DFT results

1. ordered Ba0.5Ca0.5ZrO3 (space group No. 6): RPBE (remark: doubtful: it includes the strain energy of another functional's geometry) ΔHf -3.15 eV atom⁻¹
2. MgZnTe2 (space group P-4m2): DFT-PBEsol (remark: without LO-TO splitting) highest Γ-point phonon frequency 274 1/cm
3. tantalum nitride (space group No. 109), (001) plane strained biaxially by +2%: GLLB-SC directional harmonic mean hole mass ⟨1/mh*⟩⁻¹ 0.233 m_e
4. willemite-II silicon nitride: DFT-PBEsol Hill shear modulus 145.7 GPa, Hill-averaged Young's modulus 368.5 GPa, C11 373.3 GPa, C12 204.0 GPa, C44 209.6 GPa [measured: Si3N4 (phase not stated): shear modulus = 123 GPa, Young's modulus = 304 GPa (300 K)]
5. Co2W2CS (space group No. 31), +2% uniaxial deformation along [010]: DFT-PBE computed band gap Eg 0.00 eV
6. PZO (space group No. 38), (001) plane strained biaxially by +0.8%: DFT-r2SCAN average volume per atom 14.8 Å3/atom [measured: unstrained PbZrO3 (Amm2): volume = 14.36 Å³/atom (diffraction)]
7. Al2Ga3ScN6 (space group No. 156): DFT-PBE average volume per atom 11.8 Å3/atom
8. Cu3Au-type InPt3: PBEsol+SOC density of states within about 0.2 eV of the Fermi energy 0.697 states/eV per atom, average band velocity magnitude at EF 3.461 10⁵ m/s
9. AlIn2P2As (space group No. 156), P = 3 GPa: DFT-r2SCAN computed band gap Eg 1.34 eV
10. VMoS4 (space group No. 187), under biaxial strain of -3.6% in the (0001) plane, other dimensions fixed: optB88-vdW net spin moment 0.07 μ_B/atom
11. rhodium metal (space group No. 225): DFT-PBE bulk modulus B 258 GPa [measured: bulk modulus = 270.4 GPa (measurement temperature between 1 and 300 K)]
12. ordered Cd0.5Hg0.5S (space group No. 156), +2% uniaxial deformation along [11-20]: HSE03 computed band gap Eg 0.87 eV
13. Zn2GaIn3O8 (space group Cm): DFT (LDA) average volume per atom 12.1 Å3/atom
14. calcium iodide, two-dimensional (2D) nanosheet: DFT-PBEsol ΔHf -1.82 eV atom⁻¹
15. Zn2MgS3 (space group No. 156): DFT-r2SCAN ΔHf -1.21 eV atom⁻¹
16. ilmenite-type NiMnO3, (0001) plane strained biaxially by -0.8%: PBE+rVV10L+U largest atomic spin magnetic moment 2.972 μB [measured: unstrained NiMnO3 (R-3): ordered moment = 2.2 μB (for Mn, neutron diffraction)]
17. face-centered cubic nickel: WC (remark: doubtful) net spin moment 0.59 μ_B/atom [measured: saturation moment per atom = 0.61 μB (fcc)]
18. AgNiAsI (space group R3m): DFT-PBE density 6.830 g cm⁻³, avg. NN distance rNN 2.596 Å, cell length a 3.799 Å, c lattice constant 21.49 Å, mean I-site bond distance (CN = 4) 2.734 Å
19. SnIn3 (space group No. 65), (010) plane strained biaxially by +0.75%: DFT-PBE longest In bond length in the first coordination shell 3.634 Å, relative change in the (010) interplanar spacing -0.675 %
20. ordered CeSn0.5Si0.5O4 (space group No. 119), (110) plane strained biaxially by -1%: DFT-PBE cell length a 7.191 Å, c lattice constant 6.588 Å, density 5.412 g cm⁻³, avg. NN distance rNN 1.885 Å, min. Ce–1NN distance 2.225 Å, longest Ce bond length in the first coordination shell 2.396 Å
21. Na2SnMn3O8 (space group Cmc21): PBE+U ΔHf -1.94 eV atom⁻¹
22. GeSiO4 (space group P21): DFT-r2SCAN min. Ge–1NN distance 1.720 Å, longest Ge bond length in the first coordination shell 1.738 Å
23. ordered Hf0.75Zr0.25O2 (space group No. 221): DFT-PBEsol effective mass of electrons 0.84 m_e
24. Cu5In3O4 (space group No. 12): MACE-MPA-0 (machine-learned potential) bulk modulus B 58 GPa